{"compound": "InGaSSe", "space_group": "Cm, No. 8", "system": "two-dimensional structure, 2 layers", "method": "PBE0@PBE", "remark": "doubtful", "EA [eV]": 3.61}
{"compound": "hafnium germanate", "space_group": "I4_1/a, No. 88", "system": "(001) surface, 5.3 Å film", "method": "revPBE", "EA [eV]": 3.89}
{"compound": "SnSiO4", "space_group": "Pc, No. 7", "system": "(010) surface, 5.3 Å film", "method": "r2SCAN", "EA [eV]": 5.36}
{"compound": "θ-Al2O3", "space_group": "C2/m", "system": "(100) surface, 17.2 Å film", "method": "PBE+D3(BJ)", "EA [eV]": 2.57, "experiment": "Al2O3 (phase not stated): electron affinity 1 eV"}
{"compound": "B2NP", "space_group": "R3m, No. 160", "system": "(11-20) surface, 8.7 Å film", "method": "PBEsol", "EA [eV]": 4.70}
{"compound": "wurtzite gallium(III) phosphide", "system": "(11-20) surface, 7.8 Å film", "method": "PBEsol", "EA [eV]": 3.90, "experiment": "GaP (F-43m): electron affinity 3.75 eV"}
{"compound": "beta-gallium(III) oxide", "system": "(100) surface, 11.9 Å film", "method": "PBEsol", "EA [eV]": 4.87, "experiment": "electron affinity 4 eV (single crystal, (100) face, photoemission spectroscopy)"}
{"compound": "HZO", "space_group": "P2_1/m, No. 11", "system": "(010) surface, 5.4 Å film", "method": "PBEsol", "EA [eV]": 2.74}
{"compound": "Ruddlesden-Popper Ba2ZrO4", "space_group": "I4/mmm", "system": "(001) surface, 20.2 Å film", "method": "HSE06@PBE", "EA [eV]": 0.82}
{"compound": "ilmenite potassium metaantimonate", "system": "(10-11) surface, 9.1 Å film", "method": "r2SCAN", "EA [eV]": 1.73}
{"compound": "GaAlSe3", "space_group": "Cc, No. 9", "system": "(010) surface, 13.7 Å film", "method": "PBE", "EA [eV]": 4.54}
{"compound": "α-calcium fluoride", "system": "(111) surface, 6.4 Å film", "method": "WC", "EA [eV]": 1.43}
{"compound": "SnSiGe2", "space_group": "R3m", "system": "(11-20) surface, 4.1 Å film, hydrogen-capped", "method": "PBEsol", "EA [eV]": 3.12}
{"compound": "WMo2S6", "space_group": "Cm", "system": "sheet, 2 layers", "method": "PBE+D3(BJ)", "remark": "doubtful", "EA [eV]": 4.11}
{"compound": "GaAlNP", "space_group": "P3m1, No. 156", "system": "(11-20) surface, 3.5 Å film", "method": "MS2", "EA [eV]": 3.13}
{"compound": "Ag2GeS3", "space_group": "Cmc2_1, No. 36", "system": "(100) surface, 11.7 Å film", "method": "PBEsol+D3(BJ)", "EA [eV]": 4.46}
{"compound": "cubic diamond (carbon)", "system": "(111) surface, 14.4 Å film, hydrogen-capped", "method": "RPBE+D3", "EA [eV]": 0.87}
{"compound": "InSbSeTe2", "space_group": "R3m, No. 160", "system": "two-dimensional structure, 2 layers", "method": "r2SCAN", "remark": "doubtful", "EA [eV]": 4.25}
{"compound": "1T-PtSSe", "system": "two-dimensional structure, 1 layer", "method": "LDA", "remark": "doubtful", "EA [eV]": 5.08}
{"compound": "trirutile-type MgBi2O6", "system": "(100) surface, 9.7 Å film", "method": "LAK", "EA [eV]": 7.24}
{"compound": "AlSb", "space_group": "F-43m", "system": "(110) surface, 17.4 Å film", "method": "PBEsol", "EA [eV]": 4.27, "experiment": "electron affinity 3.65 eV (single crystal, (110) face, photoelectric threshold minus gap)"}
{"compound": "bismuth(III) sulfide", "system": "two-dimensional structure", "method": "PBE", "EA [eV]": 5.37}
{"compound": "InGa2N3", "space_group": "Cmc2_1, No. 36", "system": "(100) surface, 9.9 Å film", "method": "HSE06@PBE", "EA [eV]": 4.52}
{"compound": "orthorhombic tridymite (silicon dioxide)", "space_group": "C222_1, No. 20", "system": "(110) surface, 8.8 Å film", "method": "HSE06@PBE", "EA [eV]": 3.97, "experiment": "SiO2 (phase not stated): electron affinity 0.9 eV"}
{"compound": "W2MoS5Se", "system": "substitutional Br on the S site (site 4 of 5) in a sheet, 1 in 15", "method": "HSE06@PBE", "remark": "doubtful", "EA [eV]": 4.03}
{"compound": "wurtzite ZnTe", "space_group": "P63mc", "system": "(11-20) surface, 4.3 Å film", "method": "HSE06@PBE", "EA [eV]": 2.68, "experiment": "ZnTe (F-43m): electron affinity 3.5 eV (300 K)"}
{"compound": "MoSeTe", "space_group": "P6_3mc, No. 186", "system": "two-dimensional structure, 1 layer", "method": "LDA", "remark": "doubtful", "EA [eV]": 4.41}
{"compound": "chalcopyrite AGSe", "system": "(110) surface, 8.4 Å film", "method": "LDA", "EA [eV]": 4.54}
{"compound": "Li3Ga2AlO6", "space_group": "C2/m, No. 12", "system": "(100) surface, 12.9 Å film", "method": "HSE06@PBE", "EA [eV]": 2.59}
{"compound": "SnGe", "space_group": "P6_3mc, No. 186", "system": "(10-10) surface, 11.2 Å film, hydrogen-capped", "method": "LDA", "EA [eV]": 4.22}
{"compound": "silicon disulfide", "space_group": "Pa-3, No. 205", "system": "(001) surface, 11.4 Å film", "method": "revPBE", "remark": "doubtful: the cells may differ in a second way, such as a distortion that only some of them made, so their differences needn't come from the stated change", "EA [eV]": 3.26}
{"compound": "lutetium trifluoride", "space_group": "P-3m1, No. 164", "system": "(11-20) surface, 3.9 Å film", "method": "PBE", "EA [eV]": 2.20}